Calculated properties

1. zircon TbVO4: r2SCAN+rVV10 (remark: 4f levels left out) calculated energy gap 3.3 eV
2. AlB2-type ScB2: HSEsol ΔHf -0.9 eV per atom; vs lab value: formation enthalpy = -307 kJ/mol (298 K, solute-solvent drop calorimetry)
3. tetragonal CsO2: B3LYP (remark: in its own antiferromagnetic order) magnetic moment 0.0 μB per atom
4. GdScS3 (Pnma, #62), with r2SCAN cell and atomic positions: PBEsol-1/2 calculated energy gap 2.5 eV; vs lab value: band gap = 2.1 eV (optical band gap)
5. antifluorite Mg2Pb: HSE06+D3 calculated direct gap Eg^dir 1.00 eV
6. cubic Laves phase SmRh2: rVV10 (remark: 4f moments left out) magnetic moment 0.0 μB per atom; vs lab value: saturation moment per atom = 0.11 μB (polycrystal, 2 K, vibrating sample magnetometry at 5 T)
7. TaCl4 (C2/m): HSE06+D3 calculated direct gap Eg^dir 2.16 eV
8. cotunnite-type SrH2 (Pnma): revPBE+D3 V/N 14 Å³ per atom; vs lab value: volume = 14.93 Å³/atom (293 K, diffraction)
9. YB6 (Pm-3m, #221): DFT-PBEsol G_iso 78.0 GPa, isotropic Young's modulus 204 GPa, ν_iso 0.309, elastic constant C11 473 GPa, elastic constant C12 30.7 GPa, elastic constant C13 30.7 GPa; vs lab value: Young's modulus = 383 GPa
10. xenotime YPO4: rVV10 calculated energy gap 5.7 eV; vs lab value: optical gap = 8.55 eV (powder, 7 K, exciton peak in VUV luminescence excitation spectrum)
11. B2 LuIr (Pm-3m, #221): RPBE ΔHf -0.9 eV per atom; vs lab value: formation enthalpy = -171 kJ/mol (298 K, high temperature calorimetry)
12. Fe2(SeO3)3 (P6_3/m, #176): RPBE ΔHf -0.8 eV per atom; vs lab value: Fe2(SeO3)3 (phase not stated): formation enthalpy = -1706.2 kJ/mol (298 K)